Q: What does mBEEF give for ScHfIrRh [No. 216]?
A: The formation energy is -1.05 eV/atom.

Task: estimate the PET-OMAD-S (machine-learned potential) result for Li3NbO4 [I4/mmm].
Answer: volume 8.9 Å³/atom
Experiment gives Li3NbO4 (C2/m) a volume of 9.48 Å³/atom (300 K, diffraction).